DFT results

WC gives BaCaO6Sn2 (Imm2, no. 44) a calculated lowest direct band-gap energy E_dir of 1.740 eV. GGA-PBEsol gives RuNiSi4 (R-3m) (at 2 GPa) an a of 3.848 Å, a lattice parameter c of 19.38 Å, a D_calc of 5.456 g cm⁻³, a mean nearest-neighbor separation of 2.345 Å, a shortest Ni–X distance (X in the first shell) of 2.318 Å and a d_max from Ni to its first coordination shell of 2.357 Å. MACE-MPA-0 (machine-learned potential) predicts that Co2NiSi6 (P-3m1) (+2.4% uniaxial strain along [0001]) has a strain energy Es of 5.622 meV atom⁻¹ and a stress along the uniaxial loading direction (positive for tension) of 5.464 GPa. r²SCAN predicts that Ca3Ag3AsP2 (P-62m) (P-62m order with 44% unlike pairs) has an energy relative to the P-62m ordering with 67% unlike pairs of 4.020 meV atom⁻¹. GFN1-xTB (tight binding) predicts that AlB5N6 (Amm2, no. 38) (remark: doubtful: it relaxed to a cell whose proportions differ from the given one's by over 8%) has a cell volume per atom of 10.9 Å3/atom. PET-MAD-S 1.6 (machine-learned potential) gives Co3IrRu2Ta2 (C2/m, no. 12) (+0.75% biaxial strain parallel to (001)) a strain energy Es of 2.549 meV atom⁻¹ and a direction-averaged in-plane stress σip (positive for tension) of 3.999 GPa. r²SCAN gives ceria (CeO2) (Fm-3m, no. 225) a cell volume per atom of 13.4 Å3/atom. When it is measured, the volume is 13.20 Å³/atom (diffraction). GGA-PBEsol gives Li2O6SbTa (R3, no. 146) a wavenumber of the lowest-lying optical phonon at the Brillouin zone centre (negative if imaginary) of 168.6 cm⁻¹, an average high-frequency dielectric constant of 4.634, a long-wavelength index of refraction (isotropic average) of 2.153 and a birefringence Δn (ne − no) of 0.052. PBE+D3(BJ) gives TaMoSe4 (P-6m2) (+3% uniaxial strain along [11-20]) a cell volume per atom of 20.9 Å3/atom. PET-MAD-S 1.6 (machine-learned potential) predicts that alpha-ZrSi (Pnma) has a cell volume per atom of 17.7 Å3/atom. Experiment gives ZrSi (Pnma) a volume of 17.41 Å³/atom (diffraction). HSE06@PBE gives Al2GaInN4 (Pm, no. 6) (-1% biaxial strain parallel to (001)) a calculated lowest direct band-gap energy E_dir of 2.755 eV. GW (G₀W₀@PBEsol) predicts that AlGa5N6 (R3, no. 146) (+1% [0001] uniaxial strain) has a calculated E_gap of 3.47 eV.